Simulation summary

PBE+D3(BJ) gives the tungsten molybdenum rhenium selenide W$_{2}$MoReSe$_{8}$ [#156] a cell parameter a of 3.270 Å, a lattice constant c of 25.39 Å, a density ρ of 9.051 g/cc, an avg. NN distance r$_{NN}$ of 2.529 Å, a shortest Re–neighbor distance in the first coordination shell of 2.521 Å and a longest Re bond length in the first coordination shell of 2.526 Å.
PBE+D3(BJ) gives W2SSe3 [P3m1] a cell parameter a of 3.245 Å, a lattice constant c of 12.61 Å, a density ρ of 9.188 g/cc and an avg. NN distance r$_{NN}$ of 2.493 Å.
DFT-PBE predicts that Cd$_{3}$S$_{2}$Se [#156] (-1.5% biaxial strain in the (0001) plane) has a cell parameter a of 4.185 Å, a lattice constant c of 21.05 Å, a density ρ of 4.995 g/cc, an avg. NN distance r$_{NN}$ of 2.577 Å, a shortest Cd–neighbor distance in the first coordination shell of 2.554 Å and a longest Cd bond length in the first coordination shell of 2.672 Å.
In experiments on CdSbS2Br (C2/m), a = 12.938 Å (293.15 K, X-ray diffraction, on the paper's own axes). DFT-r2SCAN gives CdSbS$_{2}$Br [#12] (+1.5% uniaxial strain along [100]) a cell parameter a of 13.26 Å, a unit-cell edge length b of 3.930 Å, a lattice constant c of 9.776 Å, a density ρ of 4.933 g/cc, an avg. NN distance r$_{NN}$ of 2.598 Å and a shortest S–neighbor distance in the first coordination shell of 2.476 Å.